[r2SCAN+rVV10] monoclinic SnSiO3 [#13]: cell volume per atom = 14.5 Å³/atom
[r²SCAN] orthorhombic CuInSnSe4 [#74]: cell volume per atom = 24.2 Å³/atom
[r²SCAN] orthorhombic ZrTi2Ni [#63]: cell volume per atom = 16.9 Å³/atom
[GGA-PBEsol] tetragonal Ti3ZnO [#127]: cell volume per atom = 13.2 Å³/atom
[r²SCAN] orthorhombic Cs2Te3 [#36]: cell volume per atom = 47.0 Å³/atom
[r²SCAN] trigonal DyTiSbO6 [#149]: cell volume per atom = 12.5 Å³/atom
[r2SCAN+rVV10] monoclinic NaInCl4 [#12]: cell volume per atom = 25.1 Å³/atom
[r²SCAN] Ti4Re3Ni [P4/mmm]: cell volume per atom = 14.6 Å³/atom
[r²SCAN] triclinic SrV4O10 [#2]: cell volume per atom = 12.8 Å³/atom
[r2SCAN+rVV10] rock-salt MnTe [Fm-3m]: cell volume per atom = 24.4 Å³/atom; vs measured: volume 26.73 Å³/atom (diffraction)
[r²SCAN] monoclinic In2AlN3 [#8]: cell volume per atom = 13.7 Å³/atom
[r²SCAN] Ba8Ti3Nb4O24 [P3m1]: cell volume per atom = 14.1 Å³/atom
[r2SCAN+rVV10] Mg3Al2Se6 [R-3m]: cell volume per atom = 22.6 Å³/atom
[r2SCAN+rVV10] orthorhombic NaGaTeSe [#24]: cell volume per atom = 28.9 Å³/atom
[r²SCAN] Ti4ZnBi2 [I4/mcm]: cell volume per atom = 20.2 Å³/atom
[r2SCAN+U] triclinic CaVP2O7 [#2]: cell volume per atom = 11.7 Å³/atom